Zn2Mo3O8 [P63mc] by DFT-LDA → volume per atom 10.6 A^3/atom [experiment: volume = 11.00 Å³/atom (18 K, diffraction)]
monoclinic Na2O7Ti3 [P21/m], r2SCAN-optimized structure by DD-r2SCANH → calculated direct gap Eg^dir 5.81 eV [experiment: optical gap = 3.7 eV (pristine, undoped, UV-vis diffuse reflectance)]
marcasite FeTe2 by rVV10 → enthalpy of formation -0.09 eV atom⁻¹ [experiment: formation enthalpy = -17.3 kcal/mol (ε, 298 K)]
rock-salt NV [Fm-3m] by vdW-DF2 → calculated bandgap energy 0.00 eV [experiment: band gap = 0 eV (NaCl type, a metal, no gap)]
spinel Cr2FeS4 [Fd-3m] by BEEF-vdW → lattice parameter along the a axis 10.001 Å [experiment: a = 9.966 Å (daubreeite, spinel type, 298 K, X-ray diffraction)]
C14 HfMn2 [P63/mmc] by r2SCAN+rVV10, corrected for spin-orbit coupling → enthalpy of formation -0.21 eV atom⁻¹ [experiment: formation enthalpy = -61 kJ/mol (give or take 0.021, by direct synthesis calorimetry)]
Heusler AlNi2Ta by optB86b-vdW → lattice parameter along the a axis 5.949 Å [experiment: a = 5.96 Å]
HgTe [F-43m] by DFT (r2SCAN) → calculated bandgap energy 0.00 eV [experiment: band gap = 0.0 eV (zincblende, 298 K, zero-gap, direct)]
trigonal Ge3O11Pb5 [P3] by DFT (PBE) → lattice parameter along the a axis 10.463 Å, unit-cell edge length c 10.944 Å [experiment: a = 10.19, c = 10.624 Å (ferroelectric, trigonal P3)]
Heusler AlNi2Zr by r2SCAN+D4 → enthalpy of formation -0.60 eV atom⁻¹
orthorhombic GeS2 [Fdd2] by DFT (r2SCAN) → lattice parameter along the a axis 11.637 Å, lattice constant b 22.697 Å, unit-cell edge length c 7.318 Å [experiment: a = 11.66, b = 22.34, c = 6.86 Å (diffraction, on the paper's own axes)]
EuIr2Si2 [I4/mmm] by AM05 → lattice parameter along the a axis 4.060 Å, unit-cell edge length c 10.065 Å [experiment: a = 4.066, c = 10.022 Å (10 K, synchrotron powder diffraction)]
L12 Rh3Ta by revPBE+D3 → lattice parameter along the a axis 3.839 Å [experiment: a = 3.86 Å (L1_2)]
monoclinic Cs2P2Se6Sn [P21/c] by B3LYP (remark: it relaxed far from the starting structure) → lattice parameter along the a axis 10.680 Å, lattice constant b 13.699 Å, unit-cell edge length c 11.861 Å, ∠(a, c) 94.52 degrees
orthorhombic ISSc [Pmmn] by DFT (PBEsol) → lattice parameter along the a axis 3.854 Å, lattice constant b 5.044 Å, unit-cell edge length c 9.065 Å
thortveitite-type Mn2O7P2 [C2/m], cell and ions relaxed in r2SCAN+U by hybrid DFT (HSE06) (remark: on the structure from r²SCAN+U, of the electrons alone, at long wavelengths) → refr. index 1.70, birefringence magnitude 0.0263 [experiment: refractive index = 1.695 (at 589 nm)]
cubic BeTe [F-43m] by DFT-LDA → high-frequency dielectric constant ε∞ 7.50 [experiment: electronic permittivity = 7 (zinc blende, 298 K, infrared reflection)]
scheelite-type F4GdLi by PBE0 → calculated direct gap Eg^dir 10.76 eV
Al2MnO4 spinel [Fd-3m] by r2SCAN+D3 (remark: D3 may have made this false; in its own antiferromagnetic order) → net magnetic moment μ 0.00 μB/atom
tolbachite (Cl2Cu) by DFT (PBE) → lattice parameter along the a axis 7.927 Å, lattice constant b 3.301 Å, unit-cell edge length c 7.944 Å, ∠(a, c) 126.24 degrees [experiment: a = 6.904, b = 3.3, c = 6.824 Å (298 K, powder X-ray diffraction, on the paper's own axes)]
tetragonal Ag2Sc [I4/mmm] by rev-vdW-DF2 → volume per atom 18.5 A^3/atom
RTA (AsO5RbTi) by B3LYP → volume per atom 15.4 A^3/atom [experiment: volume = 14.90 Å³/atom (295 K, diffraction)]
chalcopyrite-type GeP2Zn by HSE06+D3 → calculated direct gap Eg^dir 1.98 eV [experiment: smallest direct gap = 2.37 eV (chalcopyrite, 298 K)]
wurtzite InN by DFT-LDA → lattice parameter along the a axis 3.503 Å, unit-cell edge length c 5.663 Å [experiment: a = 3.548 Å (wurtzite, 298 K)]
hexagonal O10P4 [R3c] by LAK → lattice parameter along the a axis 9.941 Å, unit-cell edge length c 13.363 Å [experiment: a = 10.229, c = 13.526 Å (diffraction)]
Li3NiCoMnO6 [C2] by BLYP (remark: without LO-TO splitting) → highest Γ-point phonon frequency 558 cm-1
cubic Co2O4Zn [Fd-3m] by PET-MAD, harmonic, on a structure that the potential relaxed and DFT didn't (remark: without LO-TO splitting) → highest Γ-point phonon frequency 697 cm-1 [experiment: Co2O4Zn (Fd-3m): highest zone-centre phonon = 717.8 cm⁻¹ (film, resonance Raman)]
FeV2O4 [Fd-3m] by DFT (r2SCAN) → energy of cohesion 5.92 eV atom⁻¹
trigonal Br9Cs3Sb2 [P-3m1] by r2SCANh → calculated bandgap energy 2.58 eV [experiment: band gap = 2.36 eV (trigonal)]
cubic GeTe by r2SCAN0 → volume per atom 26.3 A^3/atom [experiment: volume = 27.16 Å³/atom (diffraction)]
C [Fd-3m] by r2SCANh (remark: of the electrons alone, at long wavelengths) → refr. index 2.38, birefringence magnitude 0.000 [experiment: refractive index = 2.419 (diamond, visible); C (graphite, P63/mmc): size of the birefringence = 0.5 (single crystal)]
TlSe-type InSe2Tl by SCAN → lattice parameter along the a axis 8.144 Å, unit-cell edge length c 6.882 Å [experiment: a = 8.084, c = 6.844 Å (TlSe type, 298 K, X-ray powder diffraction)]